Simulation summary

| compound | symmetry | case | functional | atomic volume [Å³ per atom] | lab value |
|---|---|---|---|---|---|
| K3InCl6 | Fm-3m | at 3 GPa | PET-MAD-S 1.6 (machine-learned potential) | 28.4 | K3InCl6 (P21/c) at ambient pressure: volume = 27.65 Å³/atom (295 K, diffraction) |
| monoclinic ordered In0.5Al0.5N | Cm, no. 8 | ε_[100] = +3%, uniaxial | RPBE | 13.6 | - |
| hexagonal intermetallic Ni4MgSn | P-6m2, no. 187 | pressure: 10 GPa | revPBE | 13.0 | - |
| orthorhombic ordered Sn0.5Ge0.5O2 | Pmn2_1, no. 31 | - | SevenNet-0+D3(BJ) (machine-learned potential) | 11.0 | - |
| monoclinic tantalum vanadium oxide (TaVO5) | Pm, no. 6 | - | PET-MAD-S 1.6 (machine-learned potential) | 12.4 | TaVO5 (Pnma): volume = 16.19 Å³/atom (diffraction) |
| monoclinic Sb2Cr4O11 | C2/m, no. 12 | - | PBE+U | 11.8 | - |
| monoclinic intermetallic CoPt2NiAl4 | Pm, no. 6 | - | SevenNet-0 (machine-learned potential) | 14.0 | - |
| orthorhombic ordered InTe0.5S0.5 | Fmmm, no. 69 | - | PET-MAD-S 1.6 (machine-learned potential) | 30.0 | - |
| trigonal ordered MoSe0.5Te1.5 | P3m1, no. 156 | - | rev-vdW-DF2 | 24.3 | - |
| wurtzite GaAs | P63mc | +1.5% biaxial strain in the (0001) plane | GFN1-xTB (tight binding) | 24.6 | unstrained GaAs (F-43m): volume = 22.59 Å³/atom (diffraction) |
| monoclinic ordered Sn0.5Si0.5O2 | P2_1, no. 4 | pressure: 7.5 GPa | GGA-PBEsol | 11.4 | - |
| orthorhombic ordered W0.2Mo0.8 | Fmmm, no. 69 | (001) biaxial strain, ε = -1% | GGA-PBE | 15.7 | - |
| Hf2Si2PCl | P4mm | - | revPBE | 17.4 | - |
| rhombohedral barium hafnium nitride (BaHfN2) | R3m, no. 160 | (0001) biaxial strain, ε = +2.4% | PW91 | 20.8 | - |
| rhombohedral intermetallic MgAl4 | R-3m, no. 166 | - | PET-OMat-S (machine-learned potential) | 17.6 | - |
| TaNb6C7 | R-3m | - | GGA-PBE | 11.3 | - |